Calculated properties

- CsUO2(SeO3)Cl in P2_1/c, no. 14: r2SCAN V/N 22 Å³/atom [lab value: volume 21.40 Å³/atom (296 K, diffraction)]
- MnPtCu2 in I-4m2, no. 119: r2SCAN V/N 13 Å³/atom
- Pd6ZnSb in P4/mmm, no. 123: r2SCAN V/N 15 Å³/atom
- Pd2PtAl2 in Cmc2_1, no. 36: r2SCAN V/N 15 Å³/atom
- NaNpI6 in R-3: r²SCAN+U V/N 43 Å³/atom
- SrMgRu2Ge2 in P4mm: r2SCAN V/N 20 Å³/atom
- Ag2Au2Ga in Cmcm, no. 63: r2SCAN V/N 18 Å³/atom
- BaPt2Si2 in C2/c: r2SCAN V/N 22 Å³/atom
- Rb2PdSnBr6 in Fm-3m, no. 225: r²SCAN+rVV10 V/N 32 Å³/atom
- Zr3PdGa3 in C2/m: r2SCAN V/N 19 Å³/atom
- CaCoAs2 in P4/nmm, no. 129: r2SCAN V/N 19 Å³/atom
- TlAgIrF6 in C2: r2SCAN V/N 19 Å³/atom